Simulation summary

| Compound | Space group | System | lab value | Functional | Remark | Calculated minimum direct band gap [eV] |
|---|---|---|---|---|---|---|
| scheelite-type PbWO$_4$ | - | at 6 GPa | PbWO4 (scheelite, I41/a) at ambient pressure: band gap = 3.9 eV | HSE06@PBE | - | 4.385 |
| SnS | Pnma | -2.4% biaxial strain in the (010) plane, other dimensions held | unstrained SnS (alpha-SnS, orthorhombic Pnma): smallest direct gap = 1.3 eV (single crystal, 300 K, spectroscopic ellipsometry) | PBEsol | doubtful: the k-points may have missed a band edge, or a crossing of bands | 0.834 |
| Pb$_2$OF$_5$ | C2/m | - | - | LAK | - | 1.892 |
| GaAlO$_3$ | R$\bar{3}$c | on the lattice of InAlO3 | GaAlO3 (alloy, R-3c): band gap = 6.45 eV (film, XPS energy-loss onset) | HSE06@PBE | - | 3.666 |
| CdZn$_2$SeTe$_2$ | Cm | +2.4% biaxial strain in the (010) plane | - | revTPSS | - | 0.635 |
| SnO$_2$ | P6$_3$/mmc | - | SnO2 (rutile, P42/mnm): band gap = 3.5 eV | HSE06 | - | 3.159 |
| SnZnSSe | P$\bar{6}$m2 | - | - | TPSS | - | 1.123 |
| CuCd$_2$GaS$_4$ | I$\bar{4}$2m | - | - | PBEsol | - | 0.432 |
| ordered Ge$_{0.375}$Si$_{0.625}$ | P3m1 | -1% biaxial strain in the (0001) plane | - | HSE06 | - | 1.204 |
| ordered In$_{0.25}$Ga$_{0.75}$Te | P3m1 | - | - | TASK | - | 1.214 |
| ordered MnHf$_{0.5}$Ti$_{0.5}$O$_3$ | R3 | +1% biaxial strain in the (0001) plane, other dimensions held | - | LDA | - | 0.830 |
| Tl$_3$ZnCl$_5$ | I4/mcm | - | - | LDA | - | 3.062 |
| W2Mo2S3Te5 | Pm | -3.6% biaxial strain in the (001) plane | - | PBE0@PBE | - | 1.635 |
| Rb2SnBr4Cl2 | I4/mmm | - | - | HSE06 | - | 2.490 |
| Zn4SbB3O10 | Cm | on the lattice of Cd4SbB3O10 | - | HSE06@PBE | - | 4.162 |
| ordered WS$_{1.5}$Se$_{0.5}$ | - | freestanding sheet | - | HSE06@PBE | - | 2.228 |
| ordered LiTa$_{0.5}$Nb$_{0.5}$O$_3$ | C2 | -0.75% biaxial strain in the (001) plane | - | HSE06@PBE | - | 5.866 |
| TlF | Pm-3m | - | - | HSE06@PBE | - | 2.767 |
| ordered Ga$_{0.125}$Sc$_{0.875}$N | Pmm2 | - | - | PBEsol | - | 2.309 |
| wurtzite CdO | P6$_3$mc | - | CdO (Fm-3m): smallest direct gap = 2.26 eV (polycrystal, optical, degenerate n-type, annealed at 900 C, Burstein shifted, photocurrent spectroscopy) | B3LYP | - | 1.443 |
| NaBeAs | P6$_3$/mmc | - | - | PBEsol | - | 1.657 |
| Ba4Hf2ZrTiO12 | I4mm | - | - | HSE06 | - | 4.205 |
| ordered MoS$_{0.5}$SeTe$_{0.5}$ | P3m1 | -0.8% biaxial strain in the (0001) plane | - | PBE0@PBE | - | 2.199 |
| AlBN2 | P-6m2 | at 1 GPa | - | PBEsol0 | - | 4.144 |
| ordered Ba$_{0.5}$Ca$_{0.5}$TiO$_3$ | P4/mmm | +4.5% biaxial strain in the (001) plane, other dimensions held | - | PBEsol | - | 1.871 |
| ordered Sr$_{0.5}$Ca$_{0.5}$Zr$_{0.5}$Ti$_{0.5}$O$_3$ | P4/n | +2.4% uniaxial strain along [110] | - | PBEsol | - | 2.636 |
| 8H-SiC | - | +2% biaxial strain in the (0001) plane | unstrained SiC (3C, F-43m): smallest direct gap = 6.0 eV (298 K) | HSE06@PBE | - | 3.868 |
| ordered Mg$_{0.25}$Cd$_{0.5}$Zn$_{0.25}$S | P3m1 | - | - | revPBE | - | 1.655 |
| Cd6ZnS7 | I-4m2 | - | - | WC | - | 1.071 |
| α-GeTe | - | -2.4% biaxial strain in the (0001) plane | - | r2SCAN | - | 0.856 |
| ordered GaSe$_{0.75}$S$_{0.25}$ | P3m1 | +1.8% shear strain between [11-20] and [0001] | - | vdW-DF | - | 1.030 |
| ordered In$_{0.5}$Al$_{0.5}$P | P$\bar{4}$m2 | -3% uniaxial strain along [001] | In0.5Al0.5P (alloy, F-43m): smallest direct gap = 2.69 eV (film, 5 K) | B3PW91 | - | 2.944 |